According to DFT (PBEsol), Ga5AlAs6 (space group P31m) has a cell volume per atom of 22.7 Å³ per atom. At the DFT (PBE) level, In3Al2As5 (space group Cm) (+3% biaxial strain in the (100) plane) shows a lattice parameter a of 14.04 Å, a lattice parameter b of 4.369 Å, a unit-cell edge length c of 10.70 Å, a volumetric mass density of 4.575 g/cm^3, a nearest-neighbor distance averaged over all atoms of 2.581 Å and a shortest As nearest-neighbour distance of 2.508 Å. According to SevenNet-0+D3(BJ) (machine-learned potential), tetragonal Ti2GeO2 (space group I-4m2, No. 119) (remark: doubtful: it relaxed to a cell whose proportions differ from the given one's by over 8%) has a cell volume per atom of 15.8 Å³ per atom. At the rev-vdW-DF2 level, trigonal Sc2Ge2Te5 (space group P-3m1, No. 164) (+2.4% strain applied along the [11-20] axis) shows an E_strained − E_unstrained of 3.184 meV/atom and a tension-positive uniaxial stress of 1.504 GPa. When Cu2Se (F-43m) is measured, the volume is 16.60 Å³/atom (diffraction). At the PBEsol+D3(BJ) level, rhombohedral Cu2Se (space group R-3m, No. 166) shows a cell volume per atom of 18.3 Å³ per atom. At the CHGNet 0.3.0 (machine-learned potential) level, zinc-blende GaAs (+2% equibiaxial strain in (110), other strain components zero) shows an E_strained − E_unstrained of 3.242 meV/atom and a mean in-plane normal stress in the tension-positive convention of 1.402 GPa. As measured, unstrained MnFeCoNi (fcc, Fm-3m) has a saturation moment per atom of 0.19 μB (as-cast, not at 0 K). According to DFT (PBEsol), MnFeCoNi (space group Pmm2) (+0.8% uniaxial strain along [100]) has a magnetic moment of 0.00 μ_B/atom. According to r2SCAN meta-GGA, tetragonal In2PAs (space group P-4m2, No. 115) has a ΔE relative to the R3m configuration of -1.260 meV/atom.